zinc-blende ZnSe [F-43m], -1.5% uniaxial strain along [111] / PBEsol+U / volume per atom 22.4 Å³ per atom; vs experimental value: unstrained ZnSe (F-43m): volume 22.55 Å³/atom (diffraction)
CuNiCo [P3m1] / HSE06 / E$_{form}$ 0.02 eV/atom
indium(I) sulfide [R$\bar{3}$m] / PBEsol / calculated band-gap energy 0.00 eV
AuGeBi [P3m1] / PBEsol (remark: without LO-TO splitting) / highest Γ-point phonon frequency 165 1/cm